Calculated properties

crystal & symmetry & case & experiment & method & result \\
\hline
Heusler Cu$_{2}$NiSn & - & - & a = 5.964 Å (diffraction) & GGA-PBEsol & length of lattice vector a 5.978 Å; density ρ 9.468 g/cm³; mean nearest-neighbor separation 2.589 Å \\
monoclinic MgTiO$_{3}$ & C2/m & - & - & GGA-PBEsol & lowest q = 0 optical phonon frequency ν$_{opt}$ (minus sign if imaginary) 129.0 1/cm \\
tetragonal MgZnO$_{2}$ & P4/mmm & (001) biaxial strain, ε = +1% & - & PET-OMAD-S (machine-learned potential) & strain energy per atom 1.642 meV per atom; half-trace of the in-plane stress tensor (compression negative) 2.671 GPa \\
hexagonal TaCrMo$_{2}$N$_{4}$ & P-6m2 & -2.25% [11-20] uniaxial strain & - & r²SCAN & density of electronic states g(E) within roughly 0.2 eV on either side of the Fermi level 0.461 states/eV per atom; strain energy per atom 8.375 meV per atom; applied uniaxial stress (σ > 0 for tension) -12.57 GPa \\
monoclinic ZrCl$_{4}$ & P2/c & (010) biaxial strain, ε = -1.2% & - & HSE06@PBE & calculated lowest direct bandgap 5.197 eV \\
orthorhombic Au$_{2}$In & Amm2 & - & - & GGA-PBEsol & density of electronic states g(E) within roughly 0.2 eV on either side of the Fermi level 0.276 states/eV per atom \\
Al2NP & P3m1 & -1.2% biaxial strain in the (10-10) plane & - & DFT-LDA & strain energy per atom 2.918 meV per atom; half-trace of the in-plane stress tensor (compression negative) -2.872 GPa \\
rhombohedral Al$_{2}$CTe & R3m & - & - & GGA-PBE & calculated lowest direct bandgap 0.751 eV \\